[GGA-PBEsol] wurtzite CdTe, uniaxial strain ε = -1.5% along [0001]: atomic volume = 33.7 A^3/atom; vs measured: unstrained CdTe (F-43m): volume = 34.01 Å³/atom (diffraction)
[PET-OMat-S (machine-learned potential)] VN (P63/mmc): atomic volume = 8.7 A^3/atom; vs measured: VN (Fm-3m): volume = 8.82 Å³/atom (293 K, diffraction)
[GGA-PBEsol] Ca5Ga2As6 (Pbam), at 2 GPa: atomic volume = 22.6 A^3/atom; vs measured: Ca5Ga2As6 (Pbam) at ambient pressure: volume = 23.90 Å³/atom (diffraction)
[PET-OMat-S (machine-learned potential)] Al3AsSb2 (P-4m2), +0.75% uniaxial strain along [001]: atomic volume = 28.0 A^3/atom
[GGA-PBE] rutile GeO2 (P42/mnm): atomic volume = 9.8 A^3/atom; vs measured: volume = 9.20 Å³/atom (diffraction)
[GGA-PBE] cubic SrNbO₃, (001)-plane biaxial strain: +0.5%: atomic volume = 13.5 A^3/atom; vs measured: unstrained SrNbO3 (Pnma): volume = 13.07 Å³/atom (diffraction)
[rev-vdW-DF2] 1T-PtSe₂, (0001)-plane biaxial strain: +1%: atomic volume = 20.7 A^3/atom; vs measured: unstrained PtSe2 (P-3m1): volume = 20.18 Å³/atom (diffraction)
[GGA-PBE] Ag₅NS₄Cl₂ (Amm2): atomic volume = 20.5 A^3/atom
[CHGNet 0.3.0 (machine-learned potential)] Hf3Al3C5 (P63/mmc), -2% biaxial strain in the (0001) plane: atomic volume = 11.8 A^3/atom
[PET-OMAD-S (machine-learned potential)] RuCoNi₂Si₈ (Cmmm), at 8 gigapascals: atomic volume = 12.7 A^3/atom
[PET-MAD-S 1.6 (machine-learned potential)] GaAlN2 (I-42d): atomic volume = 10.9 A^3/atom
[r2SCAN meta-GGA] MgCdO₂ (P3m1): atomic volume = 14.0 A^3/atom
[DFT-LDA] KLaTi2O6 (Pmm2): atomic volume = 11.5 A^3/atom
[MACE-MPA-0 (machine-learned potential)] NaTmO2 (I41/amd), -1.5% biaxial strain in the (001) plane: atomic volume = 13.2 A^3/atom
[GFN1-xTB (tight binding)] SiGe (Pmm2): atomic volume = 23.1 A^3/atom
[GFN1-xTB (tight binding)] Ge₃SiC₂ (P3m1), at 0.5 gigapascals: atomic volume = 16.2 A^3/atom
[GGA-PBE] IrSb3 (Im-3): atomic volume = 25.9 A^3/atom; vs measured: volume = 24.73 Å³/atom (diffraction)
[SevenNet-l3i5 (machine-learned potential)] NaO (Immm): atomic volume = 13.8 A^3/atom; vs measured: NaO (P-62m): volume = 12.40 Å³/atom (diffraction)
[GGA-PBEsol] HfZrTi₂S₈ (Pm): atomic volume = 18.2 A^3/atom
[PBE+D3(BJ)] Ba₂N (R3̄m): atomic volume = 34.2 A^3/atom; vs measured: volume = 35.03 Å³/atom (293 K, diffraction)
[GGA-PBE] Be15Zr6Co8 (Fm-3m): atomic volume = 11.4 A^3/atom
[PBE+D3(BJ)] InGaSSe (P3m1), +3% biaxial strain in the (0001) plane: atomic volume = 26.4 A^3/atom
[GGA-PBE] IrCu5 (R-3m): atomic volume = 13.6 A^3/atom
[EAM (force field)] TiWAl2Ni2 (Imm2): atomic volume = 14.6 A^3/atom
[DFT-LDA] wurtzite MgTe (P63mc), started as wurtzite: atomic volume = 33.0 A^3/atom; vs measured: volume = 33.00 Å³/atom (diffraction)
[GGA-PBE] B20 CoSi (P213): atomic volume = 10.9 A^3/atom
[GGA-PBEsol] TiSiC2 (P3m1): atomic volume = 11.6 A^3/atom
[GGA-PBEsol] Ta₂S₅ (P2/m), at 3 gigapascals: atomic volume = 23.0 A^3/atom
[GGA-PBEsol] half-Heusler ScNiSb (F4̄3m): atomic volume = 18.3 A^3/atom
[SevenNet-0 (machine-learned potential)] K₄SnTe₄ (P4̄3m): atomic volume = 43.8 A^3/atom
[GGA-PBEsol] WS₃ (Pm3̄m): atomic volume = 24.9 A^3/atom
[PET-OMat-S (machine-learned potential)] CuGaSi (P4/nmm): atomic volume = 16.1 A^3/atom